DFT results

With DFT-r2SCAN, we obtain for SnScNd [No. 139] (remark: 4f levels left out) a theoretical band-gap energy of 0.0 eV. Calculations on Ir3La3O11 [No. 201] with DFT-r2SCAN yield a V/N of 13 Å³ per atom. As measured, it has a volume of 12.60 Å³/atom (diffraction).